DFT results

intermetallic ZrIr₂Zn in P4/mmm, No. 123 / BEEF-vdW / volume 16.0 Å³/atom
silver aluminum tin sulfide (AgAlSnS₄) in I-4, No. 82, -0.8% biaxial strain in the (001) plane / PBEsol / volume 23.0 Å³/atom
Li₅AgH₄At₂ in C222, No. 21 / PBEsol / volume 15.2 Å³/atom
nickel palladium carbide (Ni₃PdC) in Pm-3m, No. 221 / LDA / volume 10.3 Å³/atom
Zr₂TiSSe₅ in Cm, No. 8, at 2 GPa / BEEF-vdW / volume 23.6 Å³/atom
intermetallic VW in Fd-3m, No. 227, +0.75% biaxial strain in the (111) plane / PET-OMat-S (machine-learned potential) / volume 14.9 Å³/atom
orthorhombic SiS₂ in Ibam, No. 72, -2.25% uniaxial strain along [010] / r2SCAN+D3(BJ) / volume 24.0 Å³/atom [lab value: unstrained SiS2 (Ibam): volume = 24.65 Å³/atom (diffraction)]
intermetallic NbNi₂ in Immm, No. 71 / r²SCAN / volume 12.8 Å³/atom
intermetallic HfFe₅ in F-43m, No. 216, +3.6% uniaxial strain along [110] / HSE06 / volume 14.1 Å³/atom
intermetallic Ti₃Ir₂Pt in P4/mmm, No. 123, -1.2% biaxial strain in the (001) plane / HISS+SOC / volume 14.6 Å³/atom
intermetallic CaCd₅ in P6/mmm, No. 191 / MS-B86bl / volume 24.2 Å³/atom
RuPtO4 in Cmmm, at 4 GPa / PBEsol / volume 10.4 Å³/atom
calcium silicide (Ca₂Si₃) in C2/m, No. 12 / r2SCAN+rVV10 / volume 22.9 Å³/atom
MgNi3S4 in P-43m / r2SCAN+rVV10 / volume 16.8 Å³/atom
intermetallic YHf₂Ir₂ in Fmmm, No. 69 / r²SCAN / volume 21.7 Å³/atom
thallium cadmium zinc fluoride (Tl₂CdZnF₆) in P4/mmm, No. 123, at 2 GPa / r²SCAN / volume 15.2 Å³/atom
yttrium tungsten oxide (YWO₄) in C2/c, No. 15 / HSE06 / volume 12.0 Å³/atom
Ti2V3Mn in R-3m / HSE06 / volume 13.9 Å³/atom
ZrSi2-type HfSi₂, at 16 GPa / vdW-DF3-opt1 / volume 14.6 Å³/atom [lab value: HfSi2 (Cmcm) at ambient pressure: volume = 16.23 Å³/atom (diffraction)]
Pd9AlIn2 in Immm, +2.4% biaxial strain in the (001) plane / HSEsol / volume 15.3 Å³/atom
zircon-type HfSiO₄, +2% biaxial strain in the (110) plane / vdW-DF-cx / volume 11.0 Å³/atom [lab value: unstrained HfSiO4 (I41/amd): volume = 10.73 Å³/atom (diffraction)]
TeO3 in Pnma / HSE06 / volume 11.8 Å³/atom [lab value: TeO3 (R-3c): volume = 11.27 Å³/atom (diffraction)]
intermetallic La₂Au₃Ag in Pmm2, No. 25 / r²SCAN / volume 24.5 Å³/atom
zirconium tungsten silicide (ZrWSi) in Fmmm, No. 69 / r²SCAN / volume 16.3 Å³/atom